{"formula": "Hf2TiS5Se", "sg": "Cm", "xc": "HSE06+D3(BJ)", "cell volume per atom [Å³ per atom]": 21}
{"formula": "PbMoF₆", "sg": "R3̄m", "case": "on the lattice of BaMoF6", "xc": "PBEsol", "mean nearest-neighbour (NN) spacing [Å]": 2.043, "average of the 6 shortest interatomic distances from the Pb site [Å]": 2.540}
{"formula": "β-bismuth tetratitanate", "case": "-2% biaxial strain in the (001) plane", "xc": "HSE06", "first-shell Bi bond distance (max.) [Å]": 2.428, "perpendicular strain ε⊥ along the (001) normal [%]": 1.982}
{"formula": "Co4GeSi", "sg": "P4/mmm", "xc": "MS0", "net magnetization [μB per atom]": 0.5}
{"formula": "NaLiGeF₆", "sg": "P312", "xc": "RS-DDH", "calculated bandgap [eV]": 12.6}
{"formula": "Cs2MgH4", "sg": "I4/mmm", "case": "+1.2% biaxial strain in the (100) plane", "xc": "r2SCAN", "static dielectric constant": 10}
{"formula": "Cs₃RbCu₂As₂", "sg": "Pm", "xc": "PBEsol", "hole effective mass (harmonic mean over directions) [m_0]": 1.051, "Hill-averaged shear modulus GH [GPa]": 6.62, "Young's modulus E in the Hill approximation [GPa]": 17.75, "polycrystalline Poisson's ratio ν (Hill average)": 0.341, "vL (polycrystal) [km s⁻¹]": 2.371, "aggregate shear-wave velocity VS [km s⁻¹]": 1.166}
{"formula": "PoO2", "sg": "Fm-3m", "case": "+3% biaxial strain in the (001) plane, other dimensions held", "xc": "PET-MAD-S 1.6+D3(BJ) (machine-learned potential)", "lowest optical phonon frequency at Γ (imaginary shown as negative) [cm^-1]": -128.7}
{"formula": "CaMgS2", "sg": "R-3m", "xc": "ωB97X", "calculated lowest direct band-gap energy E_dir [eV]": 9.546}
{"formula": "LaOs₂Si₂", "sg": "I4/mmm", "xc": "r²SCAN+rVV10", "density of states N(E) averaged over approximately EF ± 0.2 eV [states/eV per atom]": 0.445}
{"formula": "strontium metaborate", "sg": "Cccm", "xc": "SevenNet-l3i5 (machine-learned potential)", "ΔHf [eV/atom]": -2.6}
{"formula": "monoclinic digallium trisulfide", "case": "-1% uniaxial strain along [010]", "xc": "PET-OMat-S (machine-learned potential)", "remark": "without LO-TO splitting", "highest optical phonon frequency at Γ [cm^-1]": 388, "observed": "unstrained Ga2S3 (Cc): highest zone-centre phonon = 407 cm⁻¹ (powder, Raman scattering)"}